Calculated properties

Ba2 Ge1 O6 Pb1 (Fm-3m), no spin
functional: DFT (PBE)
computed band gap: 0.00 eV

As1 I1 Se1 (P2_1/c)
functional: HSE06 hybrid DFT
computed least direct gap: 2.21 eV

Fe2 Ni1 O4 (Cmc2_1)
functional: r²SCAN+U
density: 5.29 g/cm³
lab value: Fe2 Ni1 O4 (spinel, Fd-3m): density 5.38 g/cm³ (298 K)

Br1 Gd1 O1 (R-3m)
functional: r²SCAN+rVV10
computed band gap: 3.82 eV

Ni1 Si1 Ti1 (F-43m)
functional: DFT (PBE)
volume: 14.5 Å³ per atom
lab value: Ni1 Si1 Ti1 (Pnma): volume 13.19 Å³/atom (diffraction)

C3 Lu2 N6 (R32)
functional: r²SCAN+rVV10
formation energy: -0.89 eV per atom

As1 Mn2 Na1 S1 (P3m1)
functional: r2SCAN meta-GGA
net magnetic moment: 0.00 μB per atom

chalcopyrite MgGeAs2
functional: HSE06 hybrid DFT
computed band gap: 1.57 eV

Cs1 F3 V1 (P6_3/mmc)
functional: r²SCAN+U+rVV10
largest atomic moment: 2.20 μB
magnetisation: 0.00 T
lead of parallel spins over the best other order: -137 meV per magnetic atom

Ag2 B1 K1 S3 (Pmmn), gap: HSE06, wavelength: 589, thickness: 500
functional: r²SCAN+rVV10 with independent particles and HSE06's gap
electronic permittivity by independent particles: 5.21

Br4 Ga2 Mg1 (Fd-3m)
functional: DFT (PBE)
computed band gap: 2.16 eV

Bi1 I3 (P-31m)
functional: r²SCAN+rVV10
formation energy: -0.51 eV per atom
lab value: Bi1 I3 (trigonal, D0_5 type, R-3): formation enthalpy -150.6 kJ/mol (298.15 K)

Co3 K2 Se4 (Ibam)
functional: r2SCAN meta-GGA
volume: 24.4 Å³ per atom

ordered ScGa0.5Al0.5 (Cmcm)
functional: PBEsol, harmonic
lowest optical phonon at Γ (negative if imaginary) by PBEsol: 108 cm⁻¹
highest phonon at Γ without the LO shift by PBEsol: 407 cm⁻¹
lowest phonon among the waves that double the cell (negative if imaginary) by PBEsol: 60 cm⁻¹
most imaginary phonon (negative, or 0 if there is none) by PBEsol: 0 cm⁻¹
top of the phonon spectrum by PBEsol: 407 cm⁻¹
mean phonon frequency by PBEsol: 185 cm⁻¹

Cr1 Rb2 Te2 (Ibam)
functional: r2SCAN meta-GGA
formation energy: -0.90 eV per atom

Cu1 Na1 Se1 (P4/nmm)
functional: r2SCAN meta-GGA
density: 4.90 g/cm³
energy above competing phases: 41 meV/atom
cohesive energy: 3.22 eV/atom

C1 K2 S3 (C2/c)
functional: HSE06 hybrid DFT
computed least direct gap: 2.78 eV

Fe1 O5 Sr1 V1 (C2/c)
functional: r²SCAN+U
formation energy: -2.52 eV per atom

P2 S6 Zr1 (P4_2/m)
functional: HSE06 hybrid DFT
computed band gap: 2.50 eV

Cs2 Na2 Se4 Si1 (Ibam)
functional: HSE06 hybrid DFT
computed least direct gap: 3.47 eV

Ag1 Cr1 F3 (P-1)
functional: r²SCAN+U
volume: 13.5 Å³ per atom

Ag1 Lu3 N1 (Pm-3m)
functional: r2SCAN meta-GGA
net magnetic moment: 0.21 μB per atom

Cr2 O4 Si1 (I4_1/amd)
functional: r²SCAN+rVV10
density: 4.04 g/cm³
energy above competing phases: 100 meV/atom
cohesive energy: 5.78 eV/atom

As2 Cs1 Mn2 Na1 (P4mm)
functional: r²SCAN+rVV10
volume: 26.1 Å³ per atom

O6 P2 Pb1 (P-1)
functional: r²SCAN+rVV10
net magnetic moment: 0.00 μB per atom

K1 Pr1 Te4 (P4/nbm)
functional: DFT (PBE)
formation energy: -0.96 eV per atom

Cr1 F5 Hg1 (C2/c)
functional: r²SCAN+U
energy to give off F2: 4.29 eV per molecule
mass that the first step gives off as F2: 5.5 %

C1 Ca1 Ni1 (P4_2/mmc)
functional: r2SCAN meta-GGA
net magnetic moment: 0.00 μB per atom

α-FeF3
functional: r²SCAN+rVV10
volume: 12.1 Å³ per atom
lab value: volume 12.98 Å³/atom (diffraction)

SrIn2P2 (P63/mmc)
functional: HSEsol
computed band gap: 1.05 eV

KIr4As3 (P4/mmm)
functional: r2SCAN meta-GGA
net magnetic moment: 0.00 μB per atom

Al1 C2 Ta3 (P6_3/mmc)
functional: r2SCAN meta-GGA
density: 12.45 g/cm³
energy above competing phases: -15 meV/atom
cohesive energy: 7.77 eV/atom
states at Fermi level: 0.07 per eV per atom
lab value: density 12.2 g/cm³ (theoretical density from lattice parameters)